{"compound": "hexagonal GST124", "space_group": "R3̄m", "experimental value": "formation enthalpy -0.1172 eV/atom (layered tetradymite-like, 298 K, silver-saturated, extrapolated from 455-505 K, EMF of galvanic cells)", "method": "RPBE", "remark": "doubtful: it includes the strain energy of another functional's geometry", "formation energy per atom [eV per atom]": 0.02}
{"compound": "rhombohedral In₂NTe", "space_group": "R3̄m", "method": "PW91", "formation energy per atom [eV per atom]": 0.21}
{"compound": "FeNi2ReO6", "space_group": "R3", "method": "PBE+U", "formation energy per atom [eV per atom]": -1.55}
{"compound": "Li8WO6", "space_group": "R-3", "method": "PBE", "formation energy per atom [eV per atom]": -1.84}
{"compound": "trigonal Re₂S₃Se", "space_group": "P3̄m1", "method": "MACE-MPA-0 (machine-learned potential)", "remark": "doubtful: it includes the strain energy of another functional's geometry", "formation energy per atom [eV per atom]": -0.25}
{"compound": "trigonal Bi₄GeTe₇", "space_group": "P3̄m1", "experimental value": "formation enthalpy -231.7 kJ/mol (powder, 298 K, EMF of concentration cells)", "method": "LDA", "remark": "doubtful: it includes the strain energy of another functional's geometry", "formation energy per atom [eV per atom]": -0.17}
{"compound": "trigonal PtS₄Sn", "space_group": "P3m1", "method": "r2SCAN+D3(BJ)", "formation energy per atom [eV per atom]": -0.53}
{"compound": "cubic BaBiNaO₆Ti", "space_group": "F4̄3m", "method": "r²SCAN", "formation energy per atom [eV per atom]": -2.27}